With optB88-vdW, we obtain for the neutral Cuᵢ defect in Mo₂SSeTe₂ (P3m1) (24-atom cell, from the pure elements) (remark: doubtful: it includes the strain energy of another functional's geometry) a formation energy E_f of 1.9 eV.

Calculations on the N_C defect in C₂ScTa (R3̄m) (1 in 14) with PBE yield a density of states within about 0.4 eV of the Fermi energy of 0.148 states/eV per atom.

With PBE, we obtain for Fe2Ni (C2/m) a density of states within about 0.2 eV of the Fermi energy of 0.805 states/eV per atom, a spin polarization near the Fermi level of -36.42 % and a maximum site-projected spin moment of 2.644 Bohr magnetons.

Calculations on the neutral Liᵢ defect in Bi₂O₆PbTi (R3) (30-atom cell, from the pure elements) with vdW-DF-C09 (remark: doubtful: it includes the strain energy of another functional's geometry) yield a formation energy E_f of -0.7 eV.

Calculations on AlGaIn₄N₆ (P3m1) with PET-OMat-S (machine-learned potential) yield a C44 of 57.55 GPa.

With r²SCAN, we obtain for the neutral Hgᵢ defect in Cd₂HgS₃ (I4̄m2) (under +1% of biaxial strain in the (001) plane, 30-atom cell) a theoretical widest DOS gap near the Fermi level E_F of 0.725 eV and a theoretical electronic gap between occupied and empty levels of 0.725 eV.

Calculations on SrCaTi2O6 (I-42m) with HSE06 yield a theoretical bandgap energy of 3.6 eV.

Calculations on the neutral V_Pb defect in Li₃Pb (Fm3̄m) (32-atom cell) with r²SCAN yield a density of states within about 0.4 eV of the Fermi energy of 0.311 states/eV per atom.

Calculations on the (11-20) surface of Al3PAs2 (P3m1) (8.0 Å film) with PBE0@PBE yield a theoretical direct gap E_g,dir of 2.786 eV.

Calculations on Bi₂Sb₂Se₅Te (Pm) with PBE+D3(BJ) yield a formation energy from the elements of -0.3 eV/atom.

Calculations on the La₄N₂S₃(100) surface (Pnnm) (13.6 Å film) with r²SCAN+D3(BJ) yield a CBM depth below vacuum of 2.3 eV.

Calculations on the As_Te defect (6-fold site) in a sheet of Sb₂Te₃ (diantimony tritelluride) (under -2% of biaxial strain in its plane, 16.7% As) with PBEsol+D3(BJ) yield a work function of 5.0 eV.

Calculations on Cd₂MgO₄Zn (Amm2) with LDA (remark: doubtful: it includes the strain energy of another functional's geometry) yield a formation energy from the elements of -1.7 eV/atom.

Calculations on the (112̄0) surface plane of AgGaO₂ (silver gallate) (P3m1) (6.2 Å film) with LDA yield a CBM depth below vacuum of 5.5 eV.

Calculations on the (110) surface plane of AlSb (aluminium antimonide) (Cmcm) (4.2 Å film) with PBEsol yield a work function of 5.0 eV. When AlSb (phase not stated) is measured, the work function is 4.86 eV (single crystal, (110) face, n-type).

With rev-vdW-DF2, we obtain for the neutral V_N defect in CN₂Nb₃ (P6̄m2) (24-atom cell) a density of states within about 0.4 eV of the Fermi energy of 0.355 states/eV per atom.

Calculations on Cd₅S₄Te (R3m) with PBEsol yield a volume of 27 Å3/atom.

Calculations on the neutral Oᵢ defect in trigonal tellurium (P3₁21) (27-atom cell) with PBE+D3(BJ) yield a largest host-atom relaxation distance of 0.418 Å.

With PBE+D3(BJ), we obtain for an isolated sheet of BiSbSeTe₂ (C2/m) (1 layer) a cleavage energy of 0.4 J/m2.

With revPBE+D3(BJ), we obtain for the hexagonal trirubidium antimonide(0001) surface (P6₃/mmc) (5.6 Å film) a CBM depth below vacuum of 1.6 eV. As measured, Rb3Sb (cubic) has an electron affinity of 1.2 eV (p-type).

Calculations on the Se_Sb defect (next to 1 Al and 3 In) in AlAsIn₂Sb₂ (P3m1) (1 in 8) with vdW-DF2 (remark: doubtful) yield a density of states within about 0.4 eV of the Fermi energy of 0.132 states/eV per atom.

Calculations on Cd3ZnSe4 (P-43m) with HSE06 yield a theoretical bandgap energy of 1.6 eV.

With PBEsol, we obtain for the O_N defect in rocksalt indium mononitride (1 in 16) a density of states within about 0.4 eV of the Fermi energy of 0.053 states/eV per atom.

With MACE-MPA-0 (machine-learned potential), we obtain for the neutral Ni_Ta defect in NiSiTa (F4̄3m) (24-atom cell, from the pure elements) a formation energy E_f of 0.7 eV.

Calculations on the neutral V_Zr defect (site 1 of 4) in HfN₈Zr₇ (C2/m) (32-atom cell, from the pure elements) with r²SCAN+D3(BJ)-ATM (remark: doubtful: it includes the strain energy of another functional's geometry) yield a formation energy E_f of 2.4 eV.

With LDA, we obtain for an isolated sheet of SeTeV (remark: doubtful) a work function of 5.1 eV.

With PBEsol, we obtain for the Ga₂Zr₃(100) surface (P4/mbm) (3.6 Å film) a mean nearest-neighbour (NN) spacing of 2.779 Å, a geometric slab thickness excluding atomic radii of 2.175 Å and a shortest interatomic distance of 2.673 Å.

With LDA, we obtain for the Nb_Ta defect (4-fold site) in alpha-pentatantalum trisilicide (I4/mcm) (10% Nb) a lattice constant a of 6.464 Å, a lattice parameter c of 11.75 Å, an average bond length at the dopant site (4 nearest neighbors) of 2.531 Å and a volume change per atom of 0.106 %.

With PBE, we obtain for Na₂NbO₆Ta (P4/m) (remark: doubtful: the cell and its end members may not have kept one structure) an energy relative to the composition-weighted average of NaTaO₃ and NaNbO₃ in their P4/mbm forms of 0.922 meV/atom.

With PBEsol, we obtain for the CeHfN₂(110) surface (P4/mmm) (4.8 Å film) a density of states within about 0.2 eV of the Fermi energy of 1.186 states/eV per atom.

With PBE+D3, we obtain for the rocksalt sodium bromide(001) surface (11.8 Å film) a CBM depth below vacuum of 2.1 eV. Experiment gives NaBr (Fm-3m) an electron affinity of 0.4 eV (experimental parameter quoted from the review by Poole et al.).

Calculations on the (100) surface of InCl (Cmcm) (8.6 Å film) with HSE06@PBE yield a theoretical bandgap energy of 2.4 eV.